## Sr3Cu4Ag4 (space group Immm), neutral Sr vacancy, Sr-rich
r2SCAN results
formation enthalpy: 2.50 eV

## Ti4CuN2 (space group Cmcm)
r2SCAN results
incompressibility: 205 GPa

## Ge3Se2S (space group Pnma), (100)-oriented surface
r2SCAN+rVV10 results
ionisation potential from a semi-local functional: 4.95 eV
electron affinity at the semilocal level: 3.77 eV

## NbBO4 (space group I41/amd)
PBEsol results
ρ: 5.25 g/cm3
E_compound − E_competing phases: -71 meV/atom
measured: density = 5.27 g/cm³ (zircon type, X-ray density)

## Mg4SiS6 (space group Cc), neutral S vacancy
r2SCAN results
net moment change per monovacancy (ΔM_vac): 0.00 μB

## ThCr2Si2C (space group P4/mmm), (102) surface
r2SCAN+rVV10 results
work function Φ: 3.88 eV

## Zr3AsTe3 (space group P3m1)
r2SCAN+rVV10 results
ρ: 6.72 g/cm3
E_compound − E_competing phases: 33 meV/atom
crystal binding energy relative to isolated atoms: 5.20 eV/atom
density of states at the Fermi energy: 0.69 per eV per atom

## BaHo2FeS5 (space group I4/mcm)
r2SCAN results
volume: 21.8 A^3/atom

## ScInSe2 (space group R-3m), As_Se defect
a hydrogen-like model (on r2SCAN+rVV10's band mass) results
remark: a hydrogen-like estimate
distance of the deepest charge transition level from the closer band edge: 0.00 eV
arsenic acceptor ionization energy: 0.00 eV

## BaCu2GeS4 (space group P3121)
HSE06 results
theoretical direct band gap: 2.45 eV
measured: band gap = 2.47 eV (powder)

## YTa7O19 (space group P-6c2)
HSE06 results
theoretical direct band gap: 4.83 eV

## Ti2Ta3B6 (space group Amm2), (110)-oriented surface
r2SCAN results
surface energy γ: 3.38 J/m^2

## LiHg3 (space group P63/mmc), (0001) surface
r2SCAN results
work function Φ: 3.88 eV

## La2OBr2 (space group P-3m1)
r2SCAN+rVV10 results
interlayer slip barrier per unit area: 1.23 meV Å⁻²
barrier height for layer gliding (at the higher-barrier gap where there are two): 1.23 meV Å⁻²

## GdPt4In (space group F-43m), (210)-oriented surface
r2SCAN results
surface energy γ: 1.42 J/m^2

## YRh2Si (space group P63/mmc), (10-10)-oriented surface
r2SCAN+rVV10 results
work function Φ: 3.86 eV

## Ca3Ga2N4 (space group C2/c), (010)-oriented surface
DD-RSH-CAM, as a correction to r2SCAN+rVV10 results
E_vac − E_VBM (DD-RSH-CAM): 4.21 eV
DD-RSH-CAM electron affinity: 0.62 eV

## Ti3NbIr2 (space group Cmmm)
r2SCAN results
ρ: 11.19 g/cm3
E_compound − E_competing phases: 0 meV/atom
crystal binding energy relative to isolated atoms: 6.53 eV/atom
density of states at the Fermi energy: 0.46 per eV per atom

## Cu2CdGeTe2Se2 (space group C2)
HSE06 results
theoretical band gap: 0.79 eV

## Pd5Si (space group C2/m), N_i defect
r2SCAN results
binding energy Eb of one inserted N atom: -1.66 eV
relaxation volume of one N interstitial: 9.7 Å3
change in total magnetization of the cell upon insertion of one N atom: 0.00 μB

## Ta8Pd40Au16C (space group P4mm), no spin
r2SCAN results
formation energy per atom: -0.29 eV/atom

## Cu2Ge3O8 (space group C2/m)
r2SCAN results
ρ: 5.87 g/cm3
E_compound − E_competing phases: 81 meV/atom
crystal binding energy relative to isolated atoms: 4.66 eV/atom

## SbTe2 (space group P-3m1)
r2SCAN+D4 results
equilibrium crystal shape (ECS) elongation: 1
flatness of the Wulff construction: 1.16
formation energy ΔEf for a 5 nm crystallite: 0.012 eV/atom
ECS sphericity: 0.95

## SrBi2O6 (space group P-31m), (10-12)-oriented surface
r2SCAN results
surface energy γ: 1.03 J/m^2

## ErSF (space group P4/nmm)
HSE06 results
remark: 4f levels left out
theoretical band gap: 2.21 eV

## Ti3ON (space group C2/m), (10-1)-oriented surface
r2SCAN results
work function Φ: 3.22 eV

## CuAlGeS4 (space group I-4)
r2SCAN+rVV10 results
formation energy per atom: -0.73 eV/atom

## 3C-SiC
r2SCAN+rVV10 results
total magnetic moment per atom: 0.00 μ_B/atom

## TiMo4 (space group R-3m)
r2SCAN results
formation energy per atom: -0.14 eV/atom

## CsTmW2O8 (space group C2/c)
HSE06 results
remark: 4f levels left out
theoretical band gap: 5.01 eV

## LiGe3SbTe5 (space group P1)
HSE06 results
formation energy per atom: -0.23 eV/atom

## YIn3S6 (space group P21/m), (10-1)-oriented surface
r2SCAN+rVV10 results
surface energy γ: 0.37 J/m^2